Computed values

| crystal | space group | system | functional | atomic volume [Å³/atom] | experimental value |
|---|---|---|---|---|---|
| Ge₆Si₆PoS₂₃ | #1 | - | r²SCANh | 23.9 | - |
| Ni₆PtSi | #225 | - | r2SCAN | 11.2 | - |
| rock-salt manganese monoxide | - | - | HSE06 | 10.8 | volume 10.97 Å³/atom (diffraction) |
| MgTaCoOs | F-43m | - | r2SCAN | 14.6 | - |
| hexagonal close-packed technetium | - | spin polarization neglected | r2SCAN | 14.2 | Tc (P63/mmc): volume 14.30 Å³/atom (diffraction) |
| NbMoO₄ | #13 | - | r2SCAN | 11.6 | - |
| Zr20Co6As21 | P-3m1 | - | r2SCAN | 18.9 | - |
| zircon-type scandium vanadate | #141 | - | r²SCAN+U | 11.7 | volume 11.72 Å³/atom (diffraction) |
| NaCu₅ | #191 | - | r2SCAN | 14.2 | - |
| Hf₂NbWC₄ | #166 | - | r2SCAN | 11.5 | - |
| ZrIr₂Zn | #225 | - | r2SCAN | 15.7 | - |
| MgNi₂ | #194 | - | r2SCAN | 12.8 | - |